Calculated properties

Calculations on Pt (Im-3m) with MACE-MPA-0 (machine-learned potential) yield a volume of 16 Å³/atom. In the lab, Pt (Fm-3m) shows a volume of 15.08 Å³/atom (diffraction).

With BLYP, we obtain for Pb4CdSe5 (I4/mmm) a volume of 31 Å³/atom.